First-principles data

## α-Ag$_3$O$_4$V
r2SCAN meta-GGA results
V/N: 14 A^3/atom
observed: volume 14.55 Å³/atom (153 K, diffraction)

## ordered Mg$_{0.5}$Zn$_{0.5}$O in R3m, no. 160, under biaxial strain of -1.2% in the (0001) plane
GGA-PBE results
calculated min. direct gap: 1.742 eV
observed: Mg0.5Zn0.5O (alloy, P63mc): band gap 4.5 eV (film)